First-principles data

* Al<sub>4</sub>CN<sub>2</sub>O (I-42m): PBEsol+D3(BJ) (remark: doubtful: it includes the strain energy of another functional's geometry) ΔH<sub>f</sub> -1.35 eV/atom
* 1T-HfS2 (P-3m1), at 1.5 GPa: r2SCAN+D3(BJ) calculated band gap E<sub>g</sub> 1.17 eV [experiment: HfS2 (P-3m1): band gap = 1.96 eV (n-type)]
* WRu3Al2 (P4/mmm): r2SCAN+SOC volume 13.8 Å³ per atom
* CuZrMg<sub>2</sub> (I4/mmm): r2SCAN a 4.455 angstrom, cell length c 15.43 angstrom, mass density 4.411 g cm⁻³, mean NN distance 2.829 angstrom
* BaLi<sub>2</sub>GeSe<sub>2</sub>S<sub>2</sub> (Fmm2): PBEsol (remark: without LO-TO splitting) highest Γ-point phonon frequency 380 cm-1
* In<sub>2</sub>Si<sub>2</sub>S<sub>3</sub>O<sub>3</sub> (P1), -1% [001] uniaxial strain: B3PW91 calculated band gap E<sub>g</sub> 3.05 eV
* In<sub>2</sub>MgS<sub>2</sub>Te<sub>2</sub> (C2): LDA m<sub>e</sub>* 0.16 m0
* Al<sub>3</sub>YSi<sub>2</sub>O<sub>10</sub> (Pnn2): r2SCAN0 calculated minimum direct band gap 7.603 eV
* MnAgO<sub>2</sub> (C2/m), (100) biaxial strain, ε<sub>∥</sub> = +2%, ε<sub>⊥</sub> = 0: mBEEF (remark: not the ground state) calculated band gap E<sub>g</sub> 0.28 eV [experiment: unstrained MnAgO2 (C2/m): band gap = 1.43 eV (powder, indirect optical transition)]
* Rb3AgBr2 (I4/mmm): PBEsol (remark: without LO-TO splitting) highest Γ-point phonon frequency 82 cm-1
* In2Al2P3Sb (R3m): LDA harmonic average of the effective mass of holes over crystal directions 0.218 m0
* CaSrCs<sub>2</sub>As<sub>2</sub> (P-4m2): SevenNet-l3i5 (machine-learned potential) volume 40.9 Å³ per atom
* Ga<sub>2</sub>Al<sub>3</sub>Sb<sub>2</sub>As<sub>3</sub> (Cm): PBEsol compression modulus 63 GPa
* Ga<sub>3</sub>NPAs (P3m1), pressurized to 5 GPa: PET-OMat-S (machine-learned potential) volume 17.6 Å³ per atom
* GaAl3N4 (P-4m2): r2SCAN calculated minimum direct band gap 3.938 eV [experiment: Al0.75Ga0.25N (alloy, wurtzite, P63mc): band gap = 5.25 eV (film, 300 K, deep-UV photoluminescence)]
* delafossite PdCoO2 (R-3m), at 2.5 GPa: r2SCAN ΔV/V<sub>0</sub> -1.088 %